Calculated properties

| formula | space group | system | functional | result | experimental value |
|---|---|---|---|---|---|
| Pd2Ag | I4/mmm | - | r2SCAN meta-GGA | ΔEf -0.04 eV/atom | - |
| ZnSiAs2 (zinc silicon arsenide) | P-4m2 | (210) surface | r2SCAN meta-GGA | surface formation energy 0.77 J/m^2 | - |
| Ag2Ga2Te3Se | C2 | - | HSE06 hybrid DFT | calculated smallest direct gap 1.26 eV; calculated band-gap energy (incl. SOC) 1.08 eV | - |
| MgAl2Si10O24 | P1 | - | r2SCAN meta-GGA | mean atomic volume 21.7 Å3/atom | - |
| In4Al5As9 | I-4m2 | - | r2SCAN meta-GGA | net magnetization 0.00 μB/atom | - |
| RhPd2Au3Be4 | Amm2 | - | r2SCAN meta-GGA | mean atomic volume 12.6 Å3/atom | - |
| CdGaBr3 | Pnma | - | r2SCAN+rVV10 | net magnetization 0.00 μB/atom | - |
| Co3B (tricobalt boride) | I-4 | - | r2SCAN meta-GGA | max. atomic moment 1.77 μB; saturation magnetization 1.43 T; absolute value of the spin polarization at EF 61 %; energy of the lowest non-ferromagnetic order relative to the ferromagnetic state 80 meV per magnetic atom | Co3B (Fe3C type, Pnma): saturation moment per atom = 0.84 μB (bulk magnetic measurements); Co3B (Pnma): ordered moment = 1.116 μB (for Co, saturation magnetization) |